DFT results

MgLi$_2$GeO$_4$ (space group Pmn2$_1$) | DFT (r2SCAN) | modulus of rigidity 47 GPa | modulus of elasticity in tension 120 GPa
GdNi2B2 (space group I4/mmm) | DFT (r2SCAN) | modulus of rigidity 86.9 GPa | modulus of elasticity in tension 215 GPa
L21 ZnNi$_2$Ge | DFT (r2SCAN) | modulus of rigidity 42 GPa | modulus of elasticity in tension 117 GPa
MgYB$_8$ (space group Cmmm) | DFT (r2SCAN) | modulus of rigidity 100 GPa | modulus of elasticity in tension 249 GPa
BiPdLa (space group P6$_3$/mmc) | r2SCAN+rVV10 | modulus of rigidity 28 GPa | modulus of elasticity in tension 76 GPa [lab value: BiPdLa (half-Heusler, F-43m): Young's modulus 83 GPa (polycrystal, PEM)]
Al$_4$Ni$_9$Nb$_3$ (space group Pm$\bar{3}$m) | DFT (PBE) | modulus of rigidity 55.4 GPa | modulus of elasticity in tension 150 GPa
NiCoTe2 (space group P-3m1) | DFT (r2SCAN) | modulus of rigidity 37.9 GPa | modulus of elasticity in tension 96 GPa
SnCu$_2$Tl$_2$S$_4$ (space group Ibam) | r2SCAN+rVV10 | modulus of rigidity 15 GPa | modulus of elasticity in tension 40 GPa
Ga$_3$Ni$_4$Hf (space group Im$\bar{3}$m) | DFT (r2SCAN) | modulus of rigidity 52 GPa | modulus of elasticity in tension 141 GPa
O3-LCO | r2SCAN+rVV10 | modulus of rigidity 106 GPa | modulus of elasticity in tension 263 GPa [lab value: shear modulus 80 GPa (pulse-echo ultrasound), Young's modulus 198 GPa (pulse-echo ultrasound)]
CsCl-type RuSi (space group Pm$\bar{3}$m) | DFT (PBE) | modulus of rigidity 104.9 GPa | modulus of elasticity in tension 277 GPa
PtCs$_2$Cl$_2$F$_4$ (space group I4/mmm) | r2SCAN+rVV10 | modulus of rigidity 10 GPa | modulus of elasticity in tension 27 GPa
Mg$_3$Nd (space group R$\bar{3}$m), no spin | DFT (PBE) | modulus of rigidity 13 GPa | modulus of elasticity in tension 34 GPa
ScCdRbF$_6$ (space group F$\bar{4}$3m) | DFT (r2SCAN) | modulus of rigidity 31 GPa | modulus of elasticity in tension 82 GPa
Lu$_2$CSb (space group P6$_3$/mmc) | DFT (r2SCAN) | modulus of rigidity 56.7 GPa | modulus of elasticity in tension 143 GPa
LiAuS (space group Fddd) | r2SCAN+rVV10 | modulus of rigidity 13 GPa | modulus of elasticity in tension 35 GPa
RhCr (space group Pmma) | DFT (r2SCAN) | modulus of rigidity 92 GPa | modulus of elasticity in tension 235 GPa
TaF5 (space group I4/m) | r2SCAN+rVV10 | modulus of rigidity 26.9 GPa | modulus of elasticity in tension 64.3 GPa
MgLu (space group Fd$\bar{3}$m) | DFT (r2SCAN) | modulus of rigidity 20 GPa | modulus of elasticity in tension 52 GPa
ferroelectric NaNO$_2$ | DFT (r2SCAN) | modulus of rigidity 12.9 GPa | modulus of elasticity in tension 34 GPa
WLaN$_3$ (space group R$\bar{3}$c), no spin | DFT (PBE) | modulus of rigidity 59 GPa | modulus of elasticity in tension 163 GPa
C15 Pt$_2$Y | DFT (PBE) | modulus of rigidity 74.9 GPa | modulus of elasticity in tension 195 GPa
high-pressure orthorhombic FeP$_4$ | DFT (PBE) | modulus of rigidity 119 GPa | modulus of elasticity in tension 278 GPa
LuOI (space group R$\bar{3}$m) | r2SCAN+rVV10 | modulus of rigidity 23 GPa | modulus of elasticity in tension 59 GPa